Calculated properties

Co6FeGa5 [Cmmm], (0 1 0) face, 18.1 Å thick film / r²SCAN (remark: doubtful) / work function Φ: 4.66 eV
S2SeTeZn4 [Pm], point defect P_S (site 1 of 2), -2.4% biaxial strain in the (001) plane ({10-10} of the parent hexagonal lattice), 1 in 8 substituted / GGA-PBEsol / a-axis lattice constant: 6.349 Å / unit-cell parameter b: 3.866 Å / lattice parameter c: 7.000 Å / ⟨d_NN⟩ (dopant site, 4-fold coordination): 2.282 Å / ΔV_atom/V_atom: 0.109 %
rock-salt OZn [Fm-3m], point defect Fe_Zn, substitution level 1/16 / GGA-PBEsol (remark: doubtful: the run may have ended in a false, metastable or unconverged electronic or spin state) / substitution energy: 1.45 eV
AlAs2Ga3P2 [Cmm2], neutral point defect Al_As, 32-atom simulation cell / HISS (remark: doubtful) / net spin magnetization integrated over the cell: 2 Bohr magnetons
MnZn3Te4 [P-42m], Bi substituting for Te, 1 in 16 / GGA-PBEsol / a-axis lattice constant: 6.090 Å / lattice parameter c: 6.117 Å / ⟨d_NN⟩ (dopant site, 4-fold coordination): 2.681 Å / ΔV_atom/V_atom: 0.174 %
Au4Sc5Zr [P4/mmm] / HSE (remark: doubtful: it includes the strain energy of another functional's geometry) / E_form: -0.67 eV atom⁻¹
Al2As7GaIn4 [R3m], neutral point defect As_In (site 2 of 4), 42-atom simulation cell / r²SCAN / mean radial shift ⟨Δr⟩ of the defect's first neighbours (negative if inward): -0.005 Å / largest displacement magnitude among host-lattice atoms: 0.067 Å
TaCo2 [Fd-3m], Sc substituting for Ta, 1 in 8 / HSE12 (remark: doubtful: the cells may be in different spin or electronic states, so their differences needn't come from the stated change) / DOS near E_F (about ±0.4 eV): 0.448 states/eV per atom / spin polarization ratio near the Fermi energy: 1.02 % / net spin magnetization integrated over the cell: 36.03 Bohr magnetons / largest on-site spin moment: 2.241 Bohr magnetons
ordered W1.5Mo0.5C [P2/m], neutral point defect v_C (site 3 of 4), 36-atom simulation cell / GGA-PBEsol / DOS near E_F (about ±0.4 eV): 0.497 states/eV per atom
DyPd2Sn [Fm-3m] / r²SCAN / average volume per atom: 19.2 Å³ per atom; vs measured: volume = 18.97 Å³/atom (diffraction)
CoCu10Ni3 [C2] / r²SCAN / magnetization M: 0.15 Bohr magnetons per atom
AlGaMg3N4 [Cc], neutral point defect v_Mg (site 3 of 3), 36 atoms per supercell, pure elements as reference / PET-OMat-S (machine-learned potential) / energy of formation: 3.38 eV
Fe2Ir5Ni2 [C2/m] / PET-OMat-S (machine-learned potential) (remark: not the ground state; without LO-TO splitting) / highest-frequency Γ mode without LO–TO splitting: 233 cm⁻¹
Zr4AuIn3 [P4/mmm], (110) surface, 8.8 Å film / HSE / work function Φ: 3.89 eV
As3In8P2Sb3 [Cm], point defect Pb_In (site 1 of 8), substitution level 1/24 / r2SCAN+rVV10 / calculated electronic gap between occupied and empty levels: 0.000 eV
Se8VW3 [Pmm2], neutral point defect Va_W (site 1 of 3), 24-atom simulation cell / SCAN+rVV10 / DOS near E_F (about ±0.4 eV): 0.300 states/eV per atom
Ca2Pd3Si [R-3m], point defect Ga_Si, substitution level 1/4 / r2SCAN+rVV10 / DOS near E_F (about ±0.4 eV): 0.322 states/eV per atom
Sc3PtGa2Al3 [P-62m], Zr substituting for Sc, 1 in 9 / GGA-PBEsol / substitution energy: 0.19 eV
Ge2SSe3Y6 [P-1], neutral point defect v_Y (next to 3 Ge and 3 Se), 36-atom simulation cell / r²SCAN / DOS near E_F (about ±0.4 eV): 0.240 states/eV per atom
RbIn5S8 [C2/m], I substituting for S (site 4 of 4), 1 in 16 / HSE / calculated width of the largest electronic gap close to E_F: 2.087 eV / calculated electronic gap between occupied and empty levels: 0.000 eV
Ba2LaO6Ru [R-3], point defect Ga_Ru, substitution level 1/4 / r²SCAN (remark: not the ground state) / largest on-site spin moment: 1.559 Bohr magnetons
MnPt3O8, neutral O vacancy (next to 1 Mn and 2 Pt) in a sheet, 36-atom cell, from the pure elements / GGA-PBEsol (remark: not the ground state) / energy of formation: 2.44 eV
AuBaGa2, (11-20) film, about 9 Å thick, orientation given in the ordered crystal's axes, with cadmium in place of the outermost gallium / LDA / calculated VBM–CBM gap: 0.00 eV
CrLaO8P2 [P-3], neutral point defect v_O (3-fold site), 36-atom simulation cell / r²SCAN / largest displacement magnitude among host-lattice atoms: 0.557 Å
GaSeZr3 [Cmcm] / MACE-MPA-0 (machine-learned potential) (remark: doubtful: it relaxed to a cell whose proportions differ from the given one's by over 8%) / Debye temperature derived from elastic moduli: 302.2 K
Ag3PSe4 [Pmn21], (100) surface, 3.9 Å film / rVV10 / electron affinity: 4.27 eV
SrTaNO2 [Ima2] / LDA (remark: doubtful: it includes the strain energy of another functional's geometry) / E_form: -2.77 eV atom⁻¹
MgLaIr2Ge2 [P-3m1], (10-10) surface, 3.7 Å film / GGA-PBEsol / surface energy: 1.50 J/m2
Br6MgRbSb [P312], (11-20) face, 7.1 Å thick film / PBEsol+D3 / electron affinity: 3.70 eV
t-LaO4V, point defect Ti_V, substitution level 1/6 / r²SCAN / a-axis lattice constant: 7.467 Å / lattice parameter c: 6.593 Å / ⟨d_NN⟩ (dopant site, 4-fold coordination): 1.812 Å / ΔV_atom/V_atom: 0.755 %
Al3Nb4 [Cmmm], point defect Sn_Al, substitution level 1/12 / HSE / substitution energy: 1.09 eV
BRbS3 [P2_1/c] / MACE-MPA-0+D3(BJ) (machine-learned potential) / E_form: -0.86 eV atom⁻¹